Computed values

Calculations on InWN3 (Pmc21) (+2% biaxial strain in the (001) plane) with DFT (PBEsol) yield an absorption edge at α = 10 μm⁻¹ of 1.810 eV, an optical reflectivity at a wavelength of 589 nm of 44.59 %, a RI at 589 nm of 4.772, an extinction coefficient at 589 nm of 1.065, a RI at 193 nm of 1.990 and an extinction coefficient at 193 nm of 1.903.

Calculations on monoclinic TiWIrCu intermetallic (Pm, no. 6) with EV93 yield an average DOS within approximately ±0.2 eV of the Fermi level of 0.609 states/eV per atom.

Calculations on tetragonal Zn2SnSiSb4 (I-4, no. 82) with PET-OMAD-S (machine-learned potential) yield a cell volume per atom of 29 Å³/atom.

Calculations on hexagonal close-packed Lu (+1.5% uniaxial strain along [11-20]) with DFT (PBEsol) (remark: without LO-TO splitting) yield a highest Γ-point phonon frequency of 128 cm-1.

Calculations on WMo3Se8 (P-6m2) (-2% biaxial strain in the (0001) plane) with MACE-MPA-0+D3(BJ) (machine-learned potential) yield a cell volume per atom of 20 Å³/atom.

With HISS, we obtain for tetragonal Ca3Ag2In intermetallic (P4/mmm, no. 123) a bulk elastic modulus of 34 GPa.

With DFT (PBEsol), we obtain for Mo3Mg (Pm-3n) an average DOS within approximately ±0.2 eV of the Fermi level of 0.812 states/eV per atom, a Voigt–Reuss–Hill shear modulus of 87.30 GPa, an aggregate Young's modulus Y (VRH) of 229.1 GPa, an elastic modulus C11 of 377.8 GPa, an elastic modulus C12 of 115.9 GPa and an elastic modulus C44 of 66.20 GPa.

With PET-OMAD-S+D3(BJ) (machine-learned potential), we obtain for tetragonal Ag2LiSbS4 (I-42m, no. 121) a Voigt–Reuss–Hill shear modulus of 13.84 GPa, an aggregate Young's modulus Y (VRH) of 37.91 GPa, an elastic modulus C11 of 56.08 GPa, an elastic modulus C12 of 40.59 GPa, an elastic modulus C13 of 44.86 GPa and an elastic modulus C33 of 66.31 GPa.

With rSCAN, we obtain for tetragonal KHBr2 (I4/mcm, no. 140) (+3% shear strain between [001] and [100]) a calculated minimum direct energy gap of 5.183 eV.

Calculations on tetragonal Mg2Ni8ZnAu intermetallic (P-4m2, no. 115) with DFT (PBEsol) yield a formation enthalpy of -0.1 eV per atom.

Calculations on trigonal Hg3STe2 (P3m1, no. 156) with Stillinger-Weber (force field) yield a minimum optical phonon frequency ω_min at the Γ point (imaginary modes negative) of 19.71 cm-1.

With DFT (PBEsol), we obtain for orthorhombic Hf3Co6B3Si2Ge (Fmm2, no. 42) (-0.75% biaxial strain in the (001) plane) a cell volume per atom of 11 Å³/atom.

Calculations on orthorhombic TaCoPtAl5 intermetallic (Pmm2, no. 25) (on the lattice of TaCoNiAl5) with MACE-MPA-0 (machine-learned potential) yield a Voigt–Reuss–Hill shear modulus of 75.14 GPa, an aggregate Young's modulus Y (VRH) of 199.9 GPa, a polycrystalline Poisson's ratio ν (Hill average) of 0.331, an isotropic aggregate VP of 5.915 km/s, a shear sound speed (polycrystalline) of 2.976 km/s and a Debye temperature derived from elastic moduli of 412.8 K.

Calculations on Zn2Pb5S5Se2 (Cm) with HSE06 hybrid DFT yield a calculated band-gap energy of 1.4 eV.

With DFT (PBEsol), we obtain for tetragonal NaAlSiTe4 (I-4, no. 82) a calculated band-gap energy of 1.6 eV.

Calculations on Ca3La6BC2Ge3 (C2/m) with r2SCAN meta-GGA yield a formation enthalpy of -0.4 eV per atom.

With evGW0@r2SCAN, we obtain for MgGa2SiAs4 (Ama2) a calculated band-gap energy of 1.0 eV.

Calculations on tetragonal Bi2O2Se (I4/mmm, no. 139) (-1.5% uniaxial strain along [100]) with r2SCAN0 yield a cell volume per atom of 18 Å³/atom. When unstrained Bi2O2Se (I4/mmm) is measured, the volume is 18.49 Å³/atom (diffraction).

Calculations on monoclinic C5H4Br2OS2 (C2/c, no. 15) (at 3 GPa) with evGW0@r2SCAN yield a calculated band-gap energy of 4.1 eV.

With DFT-LDA, we obtain for tetragonal Mn4Fe2GeSi (P-4m2, no. 115) (remark: doubtful) a magnetic moment of 0.5 μB per atom.

Calculations on orthorhombic Li2CdSiSe2Te2 (Fmm2, no. 42) with HSE06 hybrid DFT yield a calculated band-gap energy of 1.8 eV.

With r2SCAN meta-GGA, we obtain for monoclinic LaIn2BiSe4 (lanthanum indium bismuth selenide) (P2/m, no. 10) (+2.4% biaxial strain in the (010) plane) an absorption edge at α = 10 μm⁻¹ of 1.653 eV, an optical reflectivity at a wavelength of 589 nm of 43.79 %, a RI at 193 nm of 0.831 and an extinction coefficient at 193 nm of 1.810.

With DFT (PBEsol), we obtain for cubic TiMnFePt intermetallic (F-43m, no. 216) (+0.75% biaxial strain in the (001) plane) a magnetic moment of 1.2 μB per atom.

Calculations on tetragonal Hf4FeZn intermetallic (P4/mmm, no. 123) with HSE06 hybrid DFT yield a formation enthalpy of 0.0 eV per atom.

With DFT (PBEsol), we obtain for rhombohedral Cd3ZnS3Se (R3m, no. 160) a formation enthalpy of -0.5 eV per atom.

With DFT (PBEsol), we obtain for tetragonal Ti4AuAl3 intermetallic (P4/mmm, no. 123) a formation enthalpy of -0.4 eV per atom.

With PET-OMAD-S+D3(BJ) (machine-learned potential), we obtain for CdI2-type NiO2 (+0.8% uniaxial strain along [1-100]) a cell volume per atom of 10 Å³/atom.

With DFT-LDA, we obtain for Co (Fm-3m) (spins parallel) a magnetic moment of 1.6 μB per atom. When Co (fcc, Fm-3m) is measured, the saturation moment per atom is 1.7 μB (bulk phase value).

With rev-vdW-DF2, we obtain for ScAuP2Se6 (P-31c) a calculated band-gap energy of 0.8 eV.

With r2SCAN meta-GGA, we obtain for Mg6SSe2Te3 (Pm) (remark: doubtful: it includes the strain energy of another functional's geometry) a formation enthalpy of -1.3 eV per atom.

Calculations on orthorhombic LiCaCl3 (lithium calcium chloride) (Cmc21, no. 36) with rev-vdW-DF2 yield a formation enthalpy of -2.3 eV per atom.

With HSE06 hybrid DFT, we obtain for monoclinic ScAg2BiS4 (scandium silver bismuth sulfide) (P2/m, no. 10) a calculated band-gap energy of 1.6 eV.